At the r2SCAN level, triclinic potassium zirconium fluoride KZrF$_5$ [P-1, No. 2] shows a m$_e$* of 16.00 m_e.

According to r2SCAN+rVV10, tetragonal Ba$_4$GeAs$_4$ [P4$_2$/nmc, No. 137] has an effective hole mass parallel to the ab plane of 0.64 m_e and a hole effective mass along the c axis of 2.8 m_e.

According to r2SCAN, orthorhombic CoRh$_2$Ir intermetallic [Pmmm, No. 47] has a volume of 13.3 Å^3/atom.

According to r2SCAN, monoclinic Ba$_8$RhAg$_2$Au intermetallic [P2/m, No. 10] has a principal component of the electric field gradient at the rhodium site of -1.57 ×10²¹ V/m², a rhodium electric field gradient (EFG) asymmetry parameter of 0.33, a principal component of the electric field gradient at the silver site of 2.29 ×10²¹ V/m² and a silver electric field gradient (EFG) asymmetry parameter of 0.63.

At the r2SCAN level, orthorhombic yttrium magnesium boride YMgB [Cmcm, No. 63] shows a B–B nearest-neighbor distance of 1.72 Å, a shortest Y–B bond length of 2.62 Å and a Mg–Mg nearest-neighbor distance of 3.06 Å.

According to r2SCAN+rVV10, tetragonal actinium cadmium bismuth oxide AcCdBiO [P4/nmm, No. 129] has a calculated direct gap E$_g$^dir of 0.87 eV and a calculated fundamental gap including spin–orbit effects of 0.27 eV.

At the r2SCAN+U level, rhombohedral barium scandium tungsten oxide Ba$_2$ScWO$_6$ [R-3m, No. 166] shows an effective hole mass parallel to the ab plane of 3.0 m_e and a hole effective mass along the c axis of 2.0 m_e.

According to r2SCAN, rhombohedral palladium bismuth selenide Pd$_6$BiSe [R-3m, No. 166] has a ⟨q$_{Bader}$⟩(Pd) of -0.09 e, a ⟨q$_{Bader}$⟩(Bi) of 0.64 e and a ⟨q$_{Bader}$⟩(Se) of -0.12 e.

According to r2SCAN, orthorhombic RuAuAl$_2$ intermetallic [Cmmm, No. 65] has a Ru 4d contribution to N(E$_F$) in states per eV per Ru atom of 0.60, an Au 5d contribution to N(E$_F$) in states per eV per Au atom of 0.091 and an Al 3p contribution to N(E$_F$) in states per eV per Al atom of 0.19.

At the r2SCAN shifted to the HSE06 gap level, triclinic KPuS$_2$O$_8$ [P-1, No. 2] shows a threshold energy for direct absorption of 1 per micrometer of 3.59 eV, a calculated absorption threshold measured from the band-gap energy of 0.01 eV, a threshold energy for direct absorption of 10 per micrometer of 7.02 eV, a coefficient of direct absorption for 589 nm light of 0.00 per μm and an ideal solar cell efficiency for a 0.5 μm thick absorber with direct absorption only of 0.7 %.

At the HSE06 level, trigonal Na$_2$NiSe$_2$O$_6$ [P-3, No. 147] shows a max. abs. magnetic moment per Ni atom (within atomic spheres) of 1.74 μ_B.

At the HSE06 level, monoclinic Sr$_2$Sb$_2$O$_2$Se$_3$ [C2/m, No. 12] shows a calculated direct gap E$_g$^dir of 1.24 eV, a calculated fundamental gap including spin–orbit effects of 1.09 eV and a calculated min. direct gap (incl. SOC) of 1.17 eV. Measurements on Sr2Sb2O2Se3 (P21/c) find an optical gap of 1.72 eV (at an unstated temperature, by diffuse reflectance, on a powder) and a band gap of 1.72 eV (powder, diffuse reflectance).